Calculations on Zn₂FeMnY₄C₂ (I4/mmm) with r2SCAN meta-GGA (remark: doubtful) yield a heat of formation of -0.37 eV atom⁻¹.

Calculations on Zn₂ZrSi (P4/mmm) (at the lattice parameters of TiZn₂Si) with vdW-DF2 yield an electronic DOS in a window of about ±0.2 eV centered on the Fermi energy of 0.299 states/eV per atom, a ⟨v_F⟩ of 7.305 10⁵ m/s, an unscreened plasma energy averaged over polarisation directions of 5.986 eV, an in-plane Drude plasma frequency of 6.238 eV, a c-axis Drude plasma frequency of 5.446 eV and a product of resistivity and electron mean free path, averaged over directions of 12.81 10⁻¹⁶ Ω m².

Calculations on Al4Sn2TeS (I-4) with PET-MAD-S 1.6 (machine-learned potential) yield a min. optical phonon freq. at Γ (imag. as negative) of 63.89 cm^-1.

Calculations on In₂TlKCl₄ (P2/m) (at the lattice parameters of RbTlIn₂Cl₄) with evGW0@r2SCAN yield a calculated band gap E_g of 3.77 eV.

Calculations on SiO2 (R32) (at 20 GPa) with DFT (PBEsol) yield a calculated min. direct gap of 4.769 eV. Measurements on SiO2 (P42/mnm) at ambient pressure find an optical gap of 8.75 eV (single crystal, 290 K, optical absorption threshold).

With DFT (PBEsol), we obtain for CuZnBaSi (R3m) a θ_D^el of 273.3 K.

Calculations on AlRbPH (P6₃mc) ((0001)-plane biaxial strain: +3%) with rev-vdW-DF2 yield an atomic volume of 22.7 Å^3/atom.

Calculations on YNbO₄ (yttrium orthoniobate) (P2/c) with DFT (PBEsol) yield a bulk modulus of 161 GPa.

With r2SCAN meta-GGA, we obtain for YZnMgSi₂ (Pmmm) (remark: doubtful: the cell and its end members may not have kept one structure) an enthalpy of mixing ΔH_mix from the P4/mmm end members Mg₂YSi₂ and Zn₂YSi₂ of -15.05 meV atom⁻¹.

With HSE06+BSE, we obtain for ScPO4 (Cmmm) a refractive index at λ = 589 nm from the Bethe–Salpeter equation of 2.036.

With BEEF-vdW, we obtain for In₂Ag (Fm3̄m) an electronic DOS in a window of about ±0.2 eV centered on the Fermi energy of 0.407 states/eV per atom and a ⟨v_F⟩ of 11.71 10⁵ m/s.

With DFT (PBEsol), we obtain for AlAuHf (F4̄3m) a heat of formation of -0.54 eV atom⁻¹.

Calculations on In₂PSb (P3m1) with r2SCAN meta-GGA yield a lattice parameter a of 4.395 Å, a unit-cell edge length c of 14.50 Å, a ρ of 5.236 g/cm3 and a ⟨d_NN⟩ of 2.653 Å.

Calculations on hcp elemental potassium (P6₃/mmc) with DFT (PBEsol) yield an elastic tensor component C13 of 1.71 GPa, an elastic tensor component C33 of 7.39 GPa, an elastic tensor component C44 of 1.07 GPa, a ν_H of 0.334, a polycrystalline P-wave velocity of 2.475 km s⁻¹ and a shear sound speed (polycrystalline) of 1.237 km s⁻¹. In experiments on K (Im-3m), the longitudinal speed of sound is 2.597 km/s and the transverse speed of sound is 1.22 km/s (293 K). In experiments on K (phase not stated), the Poisson's ratio is 0.35 (83 K).

Calculations on SeTe₂ (P1) ((001)-plane biaxial strain: +1%) with HSE06+D3 yield an atomic volume of 33.3 Å^3/atom.

With HSE03+SOC, we obtain for Mo₂GeSi₃ (C2) a calculated band gap E_g of 0.00 eV.

With r2SCAN meta-GGA, we obtain for Al₃CuFe₂ (P4/mmm) ([110] axis strained uniaxially by +0.75%) (remark: doubtful: the cells may be in different spin or electronic states, so their differences needn't come from the stated change) an electronic DOS in a window of about ±0.2 eV centered on the Fermi energy of 0.627 states/eV per atom, a spin polarization near E_F of -59.04 %, a largest on-site spin moment of 2.033 μB, a strain-induced change in total energy of 5.377 meV atom⁻¹ and a uniaxial normal stress (compression negative) of -7.461 GPa.

Calculations on SnScMg₂ (P4/mmm) (external pressure of 6 GPa) with r2SCAN meta-GGA yield an atomic volume of 19.9 Å^3/atom.

With PBE0, we obtain for laitakarite (Bi₄Se₃) ([11̄00] axis strained uniaxially by -3%) a calculated min. direct gap of 0.634 eV.

With PBEsol0, we obtain for TaSc₃O₇ (C222₁) a calculated band gap E_g of 5.84 eV.

Calculations on AlInS₂ (C2) with r2SCAN meta-GGA yield a long-wavelength index of refraction (isotropic average) of 2.398.

Calculations on GaSn₂La₃ (P3̄m1) with HSE06 hybrid DFT yield a min. optical phonon freq. at Γ (imag. as negative) of 47.94 cm^-1.

Calculations on RbCsBr₂F₂ (I4mm) (external pressure of 4 GPa) with HSE06 hybrid DFT yield an atomic volume of 25.6 Å^3/atom.

Calculations on In₂NaRbSi₂ (P4mm) with GAM yield a heat of formation of 0.25 eV atom⁻¹.

With r2SCAN+rVV10, we obtain for Ag₂WS₄ (silver tetrathiotungstate) (I4̄2m) an ω_max(Γ) of the simulation cell of 452.1 cm^-1.

Calculations on B2 GaCo ((111)-plane biaxial strain: +3%) with HSE06 hybrid DFT yield a calculated band gap E_g of 0.00 eV.

With r2SCAN meta-GGA, we obtain for MoCa₂O₅ (C2) (external pressure of 3 GPa) a calculated min. direct gap of 3.449 eV.

With r2SCAN meta-GGA, we obtain for Zn₂LiNaK₂Se₄ (C222) (at the lattice parameters of K₂NaLiZn₂Te₄) a calculated band gap E_g of 1.60 eV.

With PET-OMat-S (machine-learned potential), we obtain for InCuPdTi (F4̄3m) a bulk modulus of 127 GPa.

Calculations on LuTaC2 (R-3m) with PET-OMat-S (machine-learned potential) yield an atomic volume of 12.6 Å^3/atom.

With DFT (PBEsol), we obtain for WNi2 (Immm) (on the lattice of WPt2) (remark: without LO-TO splitting) a highest phonon wavenumber at q = 0 (without LO–TO splitting) of 162 cm^-1.

Calculations on 2H-tungsten(IV) sulfide (P6₃/mmc) (ε = +3% along [112̄0], all other strain components zero) with HSE06+D3(BJ) yield a calculated band gap E_g of 1.34 eV. In experiments on unstrained WS2 (2H, P63/mmc), the band gap is 1.4 eV (bulk, indirect).